Simulation summary

Calculations on ZnAg2C2O6 (P-3) with DFT (r2SCAN) (remark: doubtful: it includes the strain energy of another functional's geometry) yield a formation enthalpy of -1.1 eV atom⁻¹. With PBE+U, we obtain for CsNa2Mn2F7 (I4/mmm) an a-axis length of 4.295 angstrom and a lattice parameter c of 20.71 angstrom. When C18H10Cl2O2S2 (P-1) at ambient pressure is measured, the volume is 11.20 Å³/atom (130 K, diffraction). With rVV10, we obtain for C18H10Cl2O2S2 (P-1) (at 4.5 GPa) (remark: doubtful: the cell isn't fully relaxed) a volume of 9 Å3/atom. Calculations on Y6PbGe3Si4 (P1) with hybrid DFT (HSE06) yield a DOS near E_F (about ±0.4 eV) of 0.329 states/eV per atom. With DFT (r2SCAN), we obtain for V2PdSi2 (P4/mbm) (-1.5% biaxial strain in the (001) plane) an a-axis length of 6.163 angstrom, a lattice parameter c of 3.471 angstrom, a calculated density of 6.662 g cm⁻³, an average nearest-neighbor distance ⟨d_NN⟩ of 2.386 angstrom, a shortest Pd–neighbor distance in the first coordination shell of 2.411 angstrom and a distance from palladium to the furthest atom in its first coordination sphere of 2.411 angstrom. With hybrid DFT (HSE06), we obtain for CoSn4 (Ccce) (in the unit cell of AuSn4) a calculated band gap of 0.0 eV. With hybrid DFT (HSE06), we obtain for ordered Hf0.5Zr0.5Si2C3 (Cm) (biaxially strained by +1% in the (001) plane) a calculated band gap of 1.2 eV. With HSE06+D3(BJ), we obtain for ZrW2S8 (P-3m1) a calculated E_g (direct) of 1.275 eV. Calculations on SrMnSn (P4/nmm) (P = 1.5 GPa) with DFT (PBEsol) yield a maximum spin magnetic moment on a single atom of 3.567 Bohr magnetons. Calculations on V2ReS4Se2 (P3m1) with r2SCAN+D3(BJ) (remark: doubtful: it includes the strain energy of another functional's geometry) yield a formation enthalpy of -0.8 eV atom⁻¹. With DFT (PBEsol), we obtain for RhPt3 (Pm-3m) (+2.4% equibiaxial strain in (001), other strain components zero) (remark: without LO-TO splitting) an ω_max(Γ) of 187 1/cm. With DFT (PBE), we obtain for Zr2Mn3Ga (P6_3/mmc) a net magnetization of 0.0 μ_B/atom.